DFT results

SrSbPO$_6$ [No. 149]; DFT (r2SCAN) (remark: doubtful); directionally averaged hole effective mass (harmonic mean): 5.114 m_0
LaZnGe [P4/nmm]; DFT (PBEsol); DOS within ~0.2 eV of E$_F$: 0.990 states/eV per atom; ħω_p (directional average): 3.514 eV; in-plane Drude plasma frequency: 4.075 eV; ħω_p,c: 1.958 eV; ρ × λ (directional average): 13.79 10⁻¹⁶ Ω m²; resistivity–mean free path product in the basal plane: 11.03 10⁻¹⁶ Ω m²
Ta$_2$NbCN$_2$ [No. 6], +4.5% shear strain between [100] and [010]; DFT (PBEsol) (remark: without LO-TO splitting); maximum zone-center phonon frequency (no LO-TO splitting): 743 cm^-1
cesium hexafluoroiodate(V) [No. 148], -2% biaxial strain in the (10-10) plane; DFT (r2SCAN); cell parameter along the c axis: 8.041 Å; crystal density: 4.225 g/cm^3; mean nearest-neighbour (NN) spacing: 2.132 Å; minimum distance from F to its nearest neighbors: 1.996 Å; longest F bond length in the first coordination shell: 1.998 Å; out-of-plane strain normal to (10$\bar{1}$0): 1.025 %
cotunnite-type lead bromide [No. 62], at 4 GPa; DFT-LDA; volume per atom: 25.7 Å^3/atom; vs experimental value: PbBr2 (Pnma) at ambient pressure: volume 30.34 Å³/atom (diffraction)
rubidium sodium magnesium antimonide RbNaMg$_2$Sb$_2$ [No. 99]; DFT (PBEsol); bulk elastic modulus: 19 GPa
iron germanide Fe$_3$Ge [No. 225], -2.4% uniaxial strain along [111]; hybrid DFT (HSE06) (remark: without LO-TO splitting); maximum zone-center phonon frequency (no LO-TO splitting): 297 cm^-1
scandium silver telluride ScAgTe$_2$ [No. 164]; DFT-LDA; E$_{form}$: -0.79 eV/atom